Computed values

Experiment gives C3H5N3O8 (Cmc21) a volume of 10.48 Å³/atom (293 K, diffraction).
Q: What does LDA give for C3H5N3O8 in Cmc21?
A: The cell volume per atom is 9 Å³/atom.

Task: estimate the PBEsol result for TaCu3 in P-6m2.
Answer: softest optical mode frequency at q = 0 (negative if unstable) 73.38 cm⁻¹

Task: estimate the PET-OMAD-S (machine-learned potential) result for ordered PbS0.25Se0.25Te0.5 in Imma.
Answer: cell volume per atom 30 Å³/atom

Task: estimate the r²SCAN+D3(BJ) result for ordered Hf0.75Zr0.25S2 in R-3m.
Answer: cell volume per atom 23 Å³/atom

Q: What does HSE06 give for Pb6S2SeTe3 in Pmmm (+1.5% biaxial strain parallel to (001), zero out-of-plane strain)?
A: The theoretical band-gap energy is 0.5 eV.

Q: What does PET-MAD-S 1.6 (machine-learned potential) give for Ag2GaSbSe4 in Cmme?
A: The softest optical mode frequency at q = 0 (negative if unstable) is -104.9 cm⁻¹.

Task: estimate the r²SCAN+D3(BJ) result for VMoS2Se2 in R3m (under biaxial strain of -1.6% in the (0001) plane).
Answer: magnetization M 0.2 μB/atom

Q: What does HSE12s give for Rh2Al3 in I4/mmm?
A: The density of states within about 0.2 eV of the Fermi energy is 0.399 states/eV per atom.

Q: What does SevenNet-0 (machine-learned potential) give for MnFe8Ni3 in Pmmm?
A: The ΔE_f is 0.0 eV per atom.

Q: What does PBEsol give for Rh2Pt7 in P-31m?
A: The bulk modulus K is 290 GPa.

Q: What does PET-OMat-S (machine-learned potential) give for ordered GaAs0.875Sb0.125 in I-42m?
A: The ΔE_f is -0.3 eV per atom.

Task: estimate the r2SCAN result for Li2HgSiSe4 in Aem2.
Answer: effective mass of electrons 0.28 m0

Task: estimate the BEEF-vdW result for Y2ScNi9 in R-3m (at 1.5 GPa).
Answer: magnetization M 0.0 μB/atom

Q: What does PBEsol give for BaCuZn2 in Cmcm (+3% biaxial strain parallel to (100), zero out-of-plane strain)?
A: The total energy per atom referenced to zero strain is 10.71 meV atom⁻¹ and the avg. in-plane stress (+ = tension) is 2.563 GPa.

Q: What does MACE-MPA-0 (machine-learned potential) give for CoPt3Ti3Al in C222?
A: The bulk modulus K is 169 GPa.

Task: estimate the PBEsol result for ordered Mg0.5Cd0.25Zn0.25O in Pm.
Answer: hole effective mass (harmonic mean over directions) 1.027 m0, Hill shear modulus 35.22 GPa, aggregate Young's modulus Y (VRH) 96.31 GPa, polycrystalline Poisson's ratio ν (Hill average) 0.367 and speed of sound (longitudinal, polycrystalline) 5.987 km/s

Task: estimate the PBEsol result for CaZn in Cmcm (shear strain of +1.2% between the [100] and [010] directions).
Answer: density of states within about 0.2 eV of the Fermi energy 0.814 states/eV per atom, total energy per atom referenced to zero strain 0.214 meV atom⁻¹ and τ 0.217 GPa

Q: What does HSE06 give for Pd5ZnSb in P4/mmm (remark: doubtful)?
A: The density of states within about 0.2 eV of the Fermi energy is 0.243 states/eV per atom.

Task: estimate the PBEsol+DMFT result for Mo2IrNiSi2 in F-43m.
Answer: maximum dynamically screened moment of a d shell in the paramagnetic state 0.393 μ_B, maximum equal-time d-shell moment 1.821 μ_B and quasi-particle mass in units of the bare band mass 1.220

Task: estimate the WC result for TaFe in Pm-3m (spins parallel).
Answer: cell volume per atom 14 Å³/atom

Q: What does PBEsol give for Tl2YBiS4 in P2/m (remark: doubtful)?
A: The static ε_r is 41.

Q: What does PBEsol give for Hf2FeSi2 in C2/m?
A: The ΔE_f is -0.9 eV per atom.

Task: estimate the rev-vdW-DF2 result for Nb3VSe10 in Pm (under biaxial strain of +1% in the (001) plane).
Answer: density of states within about 0.4 eV of the Fermi energy 0.285 states/eV per atom, total energy per atom referenced to zero strain 1.420 meV atom⁻¹ and avg. in-plane stress (+ = tension) 0.877 GPa

Q: What does GFN1-xTB (tight binding) give for ordered AlP0.5As0.5 in Pmn21 (remark: without LO-TO splitting)?
A: The highest optical phonon frequency at Γ is 422 cm⁻¹.